Calculated properties

Ce2Te7O17Br2 (P2/c, no. 13) by r2SCAN with spin–orbit coupling → r2SCAN band gap with spin-orbit coupling 1.11 eV
NaBa3PaO6 (R-3c, no. 167) by r2SCAN with spin–orbit coupling → r2SCAN band gap with spin-orbit coupling 3.71 eV
La2(CN2)NI (Cmmm, no. 65) by r2SCAN with spin–orbit coupling → r2SCAN band gap with spin-orbit coupling 1.89 eV
Ba3Ir(CN)3 (P6_3/m, no. 176) by r2SCAN with spin–orbit coupling → r2SCAN band gap with spin-orbit coupling 0.69 eV
K2Be2SnF8 (R-3m, no. 166) by r2SCAN with spin–orbit coupling → r2SCAN band gap with spin-orbit coupling 4.96 eV
delafossite AgScO2 by r2SCAN with spin–orbit coupling → r2SCAN band gap with spin-orbit coupling 2.50 eV [observed: optical gap 3.8 eV (powder, diffuse reflectance)]
Sr6ZrO8 (Fm-3m, no. 225) by r2SCAN with spin–orbit coupling → r2SCAN band gap with spin-orbit coupling 4.32 eV
Li2SrSiO4 (P3_121, no. 152) by r2SCAN with spin–orbit coupling → r2SCAN band gap with spin-orbit coupling 5.38 eV
Ca2ZrS4 (Pbam, no. 55) by r2SCAN with spin–orbit coupling → r2SCAN band gap with spin-orbit coupling 1.60 eV
C13H10Ag3As2NO5 (P-1) by r2SCAN with spin–orbit coupling → r2SCAN band gap with spin-orbit coupling 2.43 eV
bertrandite Be4Si2O7(OH)2 by r2SCAN with spin–orbit coupling → r2SCAN band gap with spin-orbit coupling 6.62 eV
CsBiSiO4 (P2_1/m, no. 11) by r2SCAN with spin–orbit coupling → r2SCAN band gap with spin-orbit coupling 3.65 eV
argyrodite-type Ag7AsS6 by r2SCAN with spin–orbit coupling → r2SCAN band gap with spin-orbit coupling 0.77 eV
Na2Ga2GeO6 (C2/m, no. 12) by r2SCAN with spin–orbit coupling → r2SCAN band gap with spin-orbit coupling 4.07 eV
LaAuN (I4/mmm, no. 139) by r2SCAN with spin–orbit coupling → r2SCAN band gap with spin-orbit coupling 0.49 eV
Ca2ICl3 (C2/m) by r2SCAN with spin–orbit coupling → r2SCAN band gap with spin-orbit coupling 4.41 eV
C14H10ClNO3S (P-1, no. 2) by r2SCAN with spin–orbit coupling → r2SCAN band gap with spin-orbit coupling 2.87 eV
SrLaAgSe2S (Cmcm, no. 63) by r2SCAN with spin–orbit coupling → r2SCAN band gap with spin-orbit coupling 1.92 eV
C7H4N2O2S2 (P2_1/c, no. 14) by r2SCAN with spin–orbit coupling → r2SCAN band gap with spin-orbit coupling 2.23 eV
Li10Zn3Ge4O16 (P1, no. 1) by r2SCAN with spin–orbit coupling → r2SCAN band gap with spin-orbit coupling 3.96 eV
Cs2RbH3 (I4/mmm, no. 139) by r2SCAN with spin–orbit coupling → r2SCAN band gap with spin-orbit coupling 2.77 eV
C11H16Cl2N2OPd (C2) by r2SCAN with spin–orbit coupling → r2SCAN band gap with spin-orbit coupling 2.49 eV
C11H11Br2NO5 (P-1, no. 2) by r2SCAN with spin–orbit coupling → r2SCAN band gap with spin-orbit coupling 2.13 eV
Rb2AsCl5 (I4mm) by r2SCAN with spin–orbit coupling → r2SCAN band gap with spin-orbit coupling 3.42 eV
Ba2HfSeS3 (Immm, no. 71) by r2SCAN with spin–orbit coupling → r2SCAN band gap with spin-orbit coupling 1.06 eV
C10H20N2O3 (P1, no. 1) by r2SCAN with spin–orbit coupling → r2SCAN band gap with spin-orbit coupling 5.40 eV
RaPtH6 (R-3m, no. 166) by r2SCAN with spin–orbit coupling → r2SCAN band gap with spin-orbit coupling 3.43 eV
RbAgZnTe2 (Cmme, no. 67) by r2SCAN with spin–orbit coupling → r2SCAN band gap with spin-orbit coupling 1.82 eV
Ba3Sc2Ge4O14 (C2, no. 5) by r2SCAN with spin–orbit coupling → r2SCAN band gap with spin-orbit coupling 3.67 eV
C17H19ClN2O3 (C2) by r2SCAN with spin–orbit coupling → r2SCAN band gap with spin-orbit coupling 3.09 eV
Ba2BN2Cl (R-3m) by r2SCAN with spin–orbit coupling → r2SCAN band gap with spin-orbit coupling 2.64 eV
C11H11NO3S2 (P-1, no. 2) by r2SCAN with spin–orbit coupling → r2SCAN band gap with spin-orbit coupling 1.84 eV